DFT results

With GLLB-SC, we obtain for Sn₄S₂SeTe in Pm (under biaxial strain of -1.5% in the (001) plane) a calculated band gap of 0.40 eV.
With DFT-LDA, we obtain for Cu₂ZnSnO₄ in P3̄m1 (under biaxial strain of -0.5% in the (0001) plane) a calculated band gap of 0.00 eV.
Calculations on kyawthuite (BiSbO₄) (ε_biax = +2% in the (001) plane, all other strains zero) with GGA-PBEsol yield a calculated band gap of 2.33 eV.
When CdSe (P63mc) is measured, the band gap is 1.7 eV (hexagonal). Calculations on wurtzite CdSe in P63mc with r2SCAN meta-GGA yield a calculated band gap of 1.08 eV.
With DFT-LDA, we obtain for Al2PBi in R-3m (on the lattice of Al2PSb) a calculated band gap of 0.00 eV.
With PBE+U, we obtain for NaLaTi₂O₆ in P4/mmm a calculated band gap of 2.25 eV.
With GGA-PBEsol, we obtain for FePtNi in P3m1 (ε_biax = -1.5% in the (0001) plane, all other strains zero) a calculated band gap of 0.00 eV.
In the lab, SiO2 (phase not stated) shows a band gap of 9.0 eV (indirect). With PBEsol+D3, we obtain for SiO2 in C2/c (remark: doubtful: it relaxed to a cell whose proportions differ from the given one's by over 8%) a calculated band gap of 6.08 eV.
With GGA-PBEsol, we obtain for KScTi2O6 in I-42m a calculated band gap of 2.06 eV.
With GGA-PBE, we obtain for Ge2SiN4 in Cc a calculated band gap of 2.66 eV.
With HSE06@PBE, we obtain for a sheet of GaTe (+3% biaxial strain in its plane) a calculated band gap of 1.88 eV.
When unstrained WMoS4 (alloy, P63/mmc) is measured, the band gap is 1.4 eV (photoluminescence at ambient conditions). Calculations on WMoS4 in P-6m2 (+3.6% shear strain between [1-100] and [0001]) with GW (G0W0@PBE) yield a calculated band gap of 1.24 eV.
Experimentally, BaS2 (C2/c) has a band gap of 2.72 eV (nanostructure, diffuse reflectance). Calculations on BaS₂ in C2/c (+6.75% shear deformation between [100] and [010]) with r2SCAN meta-GGA yield a calculated band gap of 1.73 eV.
Calculations on SnSi₅ in C2/m with HSE06@PBE yield a calculated band gap of 0.65 eV.
Calculations on SiZr3O8 in R-3m with GGA-PBEsol yield a calculated band gap of 2.42 eV.
With LDA+SOC, we obtain for Zn₂BiBr in R3̄m (pressurized to 2 GPa) a calculated band gap of 0.00 eV.
With HSE06@PBE, we obtain for InAl₂P₃ in Cmc2₁ a calculated band gap of 2.52 eV.
In the lab, unstrained ZnSe (F-43m) shows a band gap of 2.8 eV (bulk). Calculations on zinc blende ZnSe in F4̄3m (under biaxial strain of -2.25% in the (110) plane) with GW (G0W0@PBE) yield a calculated band gap of 2.36 eV.
Calculations on NaSbBr2Cl2 in Pm (+3% biaxial strain in the (100) plane) with r²SCAN+D4 yield a calculated band gap of 1.83 eV.
With GGA-PBE, we obtain for Y₂CoGa₈ in P4/mmm a calculated band gap of 0.00 eV.
With PBEsol+D3(BJ), we obtain for CuO in P4₂/mmc a calculated band gap of 0.00 eV.
With HSE06@PBE, we obtain for SiSbAsO7 in P63 a calculated band gap of 3.88 eV.
Calculations on a sheet of ScGeBiS4 with HSE06 hybrid DFT yield a calculated band gap of 1.77 eV.
Measurements on unstrained Ga2PAs (alloy, F-43m) find a band gap of 2.0 eV (300 K). Calculations on Ga₂PAs in Pmn2₁ (under biaxial strain of -1% in the (001) plane) with GGA-PBEsol yield a calculated band gap of 1.08 eV.
Calculations on In₂GaAl₂P₅ in R3m with r2SCAN meta-GGA yield a calculated band gap of 1.55 eV.
With PBEsol0, we obtain for Sc₂Ge₂Se₂S₃ in P3m1 (under biaxial strain of +0.5% in the (0001) plane) a calculated band gap of 1.93 eV.
As measured, LaAlO3 (perovskite, R-3c) has a band gap of 5.6 eV. Calculations on cubic LaAlO₃ with PBE+D4 yield a calculated band gap of 3.28 eV.
With PW91, we obtain for Au2CuGe3 in P-3m1 (+1.5% biaxial strain in the (0001) plane) a calculated band gap of 0.00 eV.
With RPBE, we obtain for PtPdSi₂ in Pmc2₁ (ε_biax = -3% in the (001) plane, all other strains zero) a calculated band gap of 0.00 eV.
Calculations on LiZn₂InS₄ in I4̄2m (pressurized to 0.5 GPa) with HSE06@PBE yield a calculated band gap of 3.06 eV.
With optB88-vdW, we obtain for PCl₅ in P2₁/c a calculated band gap of 1.94 eV.
Measurements on unstrained BaZrO3 (cubic perovskite, Pm-3m) find a band gap of 5.3 eV. With GW (G0W0@LDA), we obtain for cubic BaZrO3 in Pm-3m (+2.4% uniaxial strain along [001]) a calculated band gap of 4.73 eV.